Benchmark for Ca2Nb2O7 (P21)

Volume
- calculated, r2SCAN meta-GGA: 12.72 Å³/atom
- calculated, GGA-PBEsol: 12.55 Å³/atom
- calculated, HSE06 hybrid DFT: 12.72 Å³/atom
- calculated, MACE-MPA-0 (machine-learned potential): 13.26 Å³/atom
- calculated, r2SCANh: 12.64 Å³/atom
- calculated, r2SCAN+D3(BJ)-ATM: 12.61 Å³/atom
- calculated, r2SCAN+rVV10: 12.57 Å³/atom
- expt.: 12.75 Å³/atom (diffraction)

Formation energy
- calculated, r2SCANh: -3.212 eV/atom
- calculated, GGA-PBEsol: -3.011 eV/atom
- calculated, r2SCAN meta-GGA: -3.2 eV/atom
- calculated, HSE06 hybrid DFT: -3.028 eV/atom
- calculated, r2SCAN+rVV10: -3.249 eV/atom
- calculated, MACE-MPA-0 (machine-learned potential): -3.024 eV/atom
- calculated, r2SCAN+D3(BJ)-ATM: -3.227 eV/atom
- expt.: -3346 kJ/mol, or -3.153 eV/atom (formation enthalpy, 298.15 K)

Static dielectric constant
- calculated, r2SCANh: 34.9
- calculated, GGA-PBEsol: 37.73
- calculated, r2SCAN meta-GGA: 35.9
- calculated, r2SCAN+D3(BJ)-ATM: 33.97
- expt.: 45 (298 K, approximate, at 50 MHz)

Density
- calculated, r2SCAN meta-GGA: 4.49 g/cm³
- calculated, HSE06 hybrid DFT: 4.49 g/cm³
- calculated, r2SCAN+rVV10: 4.54 g/cm³
- calculated, r2SCANh: 4.51 g/cm³
- expt.: 4.39 g/cm³